When ZrSnS2Se2 [P2/m] (+3% biaxial strain in the (100) plane) is calculated with PBE+D3(BJ), the theoretical E_g is 0.00 eV.
We ran PBEsol on NbP [I41md] and found that its cell parameter a is 3.319 Å, its lattice parameter c is 11.29 Å, its density ρ is 6.617 g/cm^3, its average distance from each atom to its closest neighbor is 2.517 Å and its closest interatomic contact involving niobium is 2.517 Å. Experimentally, it has a = 3.335, c = 11.379 Å (non-centrosymmetric tetragonal, 300 K, powder XRD) and a density of 6.5 g/cm³ (tetragonal, 298 K).
We ran PBE on AuGaSeTe [P3m1] (at 2 GPa) and found that its density of states N(E) averaged over approximately E_F ± 0.2 eV is 0.213 states/eV per atom and its Fermi-surface average of v_F is 2.863 10⁵ m/s.
We ran optB88-vdW on lead zirconium hafnium oxide (Pb3ZrHf2O9) [P4mm] and found that its harmonic mean of the directional hole effective masses is 0.596 m₀.
We ran PBE on scandium yttrium indium oxide (ScY2InO6) [R3] (remark: doubtful) and found that its harmonic mean of the directional hole effective masses is 2.811 m₀.
We ran PBEsol on CdZn3O4 [Cm] (+1% biaxial strain in the (100) plane) and found that its cell parameter a is 22.02 Å, its cell length b is 3.335 Å, its lattice parameter c is 5.855 Å, its density ρ is 5.962 g/cm^3, its average distance from each atom to its closest neighbor is 1.998 Å and its shortest Cd–X distance (X in the first shell) is 2.154 Å.
When V2Mo2Ge3Si5 [Amm2] is calculated with PBEsol, the formation energy from the elements is -0.42 eV per atom.
We ran SCAN on RbSrLaMoO6 [F-43m] (remark: doubtful: it includes the strain energy of another functional's geometry) and found that its formation energy from the elements is -2.79 eV per atom.